Comparing methods with experiment: static dielectric constant

B1 BaO
- calculated, DFT-PBE: 114.4
- calculated, PBE0: 61.3
- calculated, HSEsol: 58.2
- calculated, B3LYP: 58.7
- calculated, DFT-HSE06: 67.1
- calculated, DFT-PBEsol: 108.4
- calculated, DFT (LDA): 92.58
- calculated, HSE06+D3: 47.4
- experiment: 34 (298 K)

BaY2ZnO5 (Pnma)
- calculated, DFT (LDA): 19.3
- calculated, DFT-r2SCAN: 19.3
- calculated, DFT-HSE06: 20.3
- calculated, PBE0: 19.9
- calculated, r2SCAN+D4: 18.9
- calculated, DFT-PBEsol: 21
- calculated, HSEsol: 18.7
- calculated, DFT-PBE: 23.5
- experiment: 15.4 (ceramic, at 10 GHz)

Ba3V4O13 (C2/c)
- calculated, DFT-r2SCAN: 9.72
- calculated, r2SCAN+rVV10: 9.6
- calculated, DFT-PBEsol: 10.4
- calculated, DFT-HSE06: 10.4
- calculated, PBE0: 10.2
- calculated, r2SCAN+D4: 9.63
- calculated, PBE+D3: 10.4
- calculated, DFT (LDA): 9.92
- experiment: 9.6 (polycrystal, microwave dielectric measurement)

alpha-SnS (Pnma)
- calculated, DFT-PBE: 29.6
- calculated, DFT-PBEsol: 44.9
- calculated, DFT (LDA): 47.5
- calculated, revPBE+D3: 48.5
- calculated, r2SCAN and r2SCAN+rVV10: 27.6
- calculated, DFT-r2SCAN: 23.1
- calculated, r2SCAN0: 19.7
- calculated, DFT-HSE06: 25.6
- experiment: 32 (orthorhombic, distorted NaCl)